DFT results

C3H6Cl6Si3 in P-1 by PET-OMat-S+D3(BJ) (machine-learned potential) => lowest zone-centre optic mode frequency (negative when imaginary) 36.60 1/cm
Sr3NiAs2O9 in P-3m1, no. 164, on the lattice of Sr3NiSb2O9 by PBEsol => electronic density of states near the Fermi level (within about 0.4 eV) 0.421 states/eV per atom, spin polarization near the Fermi level -52.95 %, maximum site-projected spin moment 1.580 μB
CsAlS2 in C2/c by SevenNet-l3i5 (machine-learned potential) => ΔEf -1.36 eV/atom
TiIrCuAl5 in P3m1 by PBEsol => electronic density of states near the Fermi level (within about 0.2 eV) 0.447 states/eV per atom
Rb2GeBr2I2 in I4/mmm, no. 139 by r2SCAN => a 5.493 angstrom, length of lattice vector c 18.37 angstrom, density 3.938 g/cm³, average nearest-neighbour interatomic distance 3.091 angstrom
Sr2ZrPtO6 in I4/m, no. 87 by WC (remark: doubtful) => CBM effective mass 0.43 m₀
AlInTa2O8 in Cm, no. 8 by HSE06 => ΔEf -2.72 eV/atom
Sc3Ag3VSe8 in R-3m by r2SCAN => ΔEf -1.13 eV/atom
Rh2CuAl4 in I4/mmm, no. 139 by PBEsol => lowest zone-centre optic mode frequency (negative when imaginary) 101.9 1/cm
α′-CoFe by EAM (force field) => cell volume per atom 11.4 Å^3/atom; vs measured: volume = 11.66 Å³/atom (diffraction)
PdZnIn4 in P4/mmm, no. 123 by HSE06 (remark: doubtful: it includes the strain energy of another functional's geometry) => ΔEf -0.27 eV/atom
Cd4Sb2Se in I4/mmm, no. 139 by PET-OMAD-S (machine-learned potential) => ΔEf 0.16 eV/atom